Computed values

Sn3ZrS7Te (P3m1, No. 156), -1.6% uniaxial strain along [1-100] by r2SCAN+rVV10 -> a 3.672 Å, unit-cell parameter c 24.41 Å, density 4.609 g/cm³, mean nearest-neighbour (NN) spacing 2.591 Å, shortest bond length from Sn to its first coordination sphere 2.561 Å, first-shell Sn bond distance (max.) 2.597 Å
Fe-Pt-Ni compound Fe2Pt5Ni3 (C2/m, No. 12), +2% uniaxial strain along [010] by PBEsol -> a 8.362 Å, b-axis lattice constant 3.741 Å, unit-cell parameter c 8.421 Å, density 15.93 g/cm³, mean nearest-neighbour (NN) spacing 2.604 Å, shortest bond length from Ni to its first coordination sphere 2.588 Å
Mn5Al6 (Immm) by r2SCAN -> a 4.122 Å, b-axis lattice constant 6.221 Å, unit-cell parameter c 12.16 Å, density 4.650 g/cm³, mean nearest-neighbour (NN) spacing 2.557 Å
Au2CuAlTe4 (Fmm2) by r2SCAN -> a 8.489 Å, b-axis lattice constant 8.505 Å, unit-cell parameter c 12.66 Å, density 7.229 g/cm³, mean nearest-neighbour (NN) spacing 2.599 Å
zirconium titanium tin selenide (ZrTiSnSe6) (P3m1, No. 156) by rev-vdW-DF2 -> a 3.729 Å, unit-cell parameter c 18.22 Å, density 5.538 g/cm³, mean nearest-neighbour (NN) spacing 2.667 Å
LaNi3PtGa6 (Amm2) by r2SCAN -> a 3.989 Å, b-axis lattice constant 7.047 Å, unit-cell parameter c 12.18 Å, density 9.007 g/cm³, mean nearest-neighbour (NN) spacing 2.518 Å
CrB-type NbB (Cmcm, No. 63), +2.25% biaxial strain in the (001) plane by r2SCAN -> a 3.371 Å, b-axis lattice constant 8.940 Å, unit-cell parameter c 3.130 Å, density 7.305 g/cm³, mean nearest-neighbour (NN) spacing 2.146 Å, shortest bond length from B to its first coordination sphere 1.860 Å [experiment: NbB (Cmcm): a = 3.298, b = 8.724, c = 3.166 Å (diffraction, on the paper's own axes); unstrained NbB (Cmcm): density 7.5 g/cm³ (theoretical (X-ray) density)]
SbN9 (R-3, No. 148), at 0.5 GPa by HSE06+D3 -> a 7.148 Å, unit-cell parameter c 19.73 Å, density 2.829 g/cm³, mean nearest-neighbour (NN) spacing 1.260 Å, shortest bond length from Sb to its first coordination sphere 2.143 Å, first-shell Sb bond distance (max.) 2.143 Å